| Crystal | Space group | System | experiment | Method | Calculated bandgap [eV] |
|---|---|---|---|---|---|
| monoclinic Pb2SeS | C2/m | - | PbS0.5Se0.5 (alloy, Fm-3m): band gap 0.33 eV (300 K) | DD-PBE0 | 0.64 |
| monoclinic Mo2S2SeTe | Cm | -1% biaxial strain in the (100) plane | - | LDA | 0.62 |